PBEsol gives cubic PtRb2 (space group Fm-3m) (on the lattice of K2Pt) a calculated lowest direct bandgap of 1.775 eV.
r2SCAN predicts that orthorhombic GeMg3Zr2 (space group Pmm2) has a mass density of 4.425 g cm⁻³, a nearest-neighbor distance averaged over all atoms of 2.789 Å, a unit cell dimension a of 3.228 Å, a unit-cell edge length b of 4.685 Å, a unit-cell parameter c of 8.137 Å and a mean Mg-site bond distance (CN = 3) of 2.707 Å.
r2SCAN gives rhombohedral MoO6TiV2 (space group R3) (+2.4% biaxial strain in the (11-20) plane) (remark: doubtful) a unit-cell parameter c of 14.65 Å, a mass density of 5.339 g cm⁻³, a nearest-neighbor distance averaged over all atoms of 1.988 Å, a minimum first-shell coordination distance d_min of Ti of 1.922 Å, a distance from Ti to its farthest first-shell neighbor of 2.115 Å and an out-of-plane strain normal to (11-20) of -2.707 %.
HSE06 gives tetragonal AlTa2Zn (space group I4/mmm) (remark: without LO-TO splitting) an ω_max(Γ) of 309 1/cm.
CHGNet 0.3.0 (machine-learned potential) gives rhombohedral AsGaInP (space group R3m) (remark: without LO-TO splitting) an ω_max(Γ) of 212 1/cm.
r2SCAN predicts that tetragonal CsIn2KPb2 (space group P4mm) (+1.12% shear strain between [100] and [001]) has a lowest zone-centre optic mode frequency (negative when imaginary) of 25.21 1/cm.
GLLB-SC predicts that monoclinic CaPbS4Sr2 (space group P2/m) has an average electron effective mass of 0.43 m_0.
r2SCAN+D3(BJ) gives GeIBr2 (space group C2/m) an average electron effective mass of 1.22 m_0.
LDA predicts that cubic SiZn2 (space group Fm-3m) (+2% biaxial strain in the (001) plane) has a N(E) within ~0.2 eV of EF of 0.222 states/eV per atom, a mean Fermi velocity ⟨vF⟩ of 10.05 10⁵ m/s, an energy relative to the unstrained structure of 4.067 meV per atom and an average in-plane normal stress (+ tensile, − compressive) of 1.517 GPa.
OFR2 predicts that hexagonal GeRu6Si2 (space group P-62m) has a N(E) within ~0.2 eV of EF of 0.871 states/eV per atom.
HSE06 gives Ti3GaC2 (space group P63/mmc) a N(E) within ~0.4 eV of EF of 0.220 states/eV per atom, a Voigt–Reuss–Hill shear modulus of 146.2 GPa, a Hill-averaged Young's modulus of 344.3 GPa, a C11 of 405.7 GPa, a C12 of 87.25 GPa and a C13 of 73.89 GPa.
r2SCAN gives rhombohedral Al2O6SiZn (space group R3) a lowest zone-centre optic mode frequency (negative when imaginary) of 141.1 1/cm, a relative permittivity εr (electronic contribution, averaged over directions) of 3.315, an isotropically averaged refractive index n(λ → ∞) of 1.821 and an extraordinary minus ordinary refractive index of -0.012.
r2SCAN predicts that orthorhombic GeO4Sr2 (space group Ama2) has a static dielectric constant κ of 13.
r2SCAN+D3(BJ) gives Al2O4Zn spinel (-2.25% uniaxial strain along [111]) (remark: without LO-TO splitting) an ω_max(Γ) of 802 1/cm. In the lab, unstrained Al2O4Zn (Fd-3m) shows a highest zone-centre phonon of 758 cm⁻¹ (single crystal, Raman).
HSE06 gives tetragonal AgCuIn (space group I4mm) (remark: without LO-TO splitting) an ω_max(Γ) of 151 1/cm.
r2SCAN gives cubic Pd2YZn (space group Fm-3m) a volume per atom of 18 Å³/atom.